Crystal	Symmetry	experiment	Method	Mean atomic volume [Å3/atom]
hcp silver	P63/mmc	volume 17.81 Å³/atom (diffraction)	r²SCAN	17.3
tristrontium aluminate	I4/mmm	-	r²SCAN	12.9
La2HgO2	I4/mmm	-	r²SCAN	22.3
TiGeO3	R-3	-	r²SCAN	14.5
Ni3InSn2	P6/mmm	-	GGA-PBEsol	16.8
Bi12TiO20	I23	volume 16.09 Å³/atom (293 K, diffraction)	r2SCAN+rVV10	15.8
TiWNi6	Pmm2	-	r²SCAN	11.5
Ni3RhSi4	P21/m	-	r²SCAN	12.4
tetragonal strontium bismuth tantalate	-	volume 13.85 Å³/atom (diffraction)	r2SCANh	13.3
CaV3O8	C2/m	-	r2SCANh	13.2
Bi3AsTe2	C2/c	-	r2SCAN+rVV10	30.8
K2MnCr2S6	Cm	-	r²SCAN	21.6
Ni3SeO6	R3	-	r2SCAN+U	9.7
Sc5Se6	C2/m	-	r²SCAN	21.8
SrB2S4	P21/c	volume 18.67 Å³/atom (diffraction)	r²SCAN	19.0
Sc2SiSe	I41/amd	-	r²SCAN	20.5
ZrTaN	P4/nmm	-	r²SCAN	14.5
Sr4PdO6	R-3c	-	r²SCAN	14.8
Re3Co	P63/mmc	-	r²SCAN	13.5
Cs2SnTe2Se	C2/m	-	r2SCAN+rVV10	44.2
LaIrAs	I41md	-	r²SCAN	22.2
lanthanum yttrium oxide	Ibca	-	HSE06	16.5
As2Te2Se	R-3m	-	r2SCAN+D4	26.8
K3In4Bi4	I4/mmm	-	r2SCAN+rVV10	36.6